Benchmark for m-Nb12O29

Volume
- calculated, DFT (r2SCAN): 14.07 Å³/atom
- calculated, r²SCANh: 13.97 Å³/atom
- calculated, DFT (PBEsol): 13.93 Å³/atom
- calculated, hybrid DFT (HSE06): 13.94 Å³/atom
- calculated, SevenNet-l3i5 (machine-learned potential): 14.7 Å³/atom
- experiment: 13.96 Å³/atom (diffraction)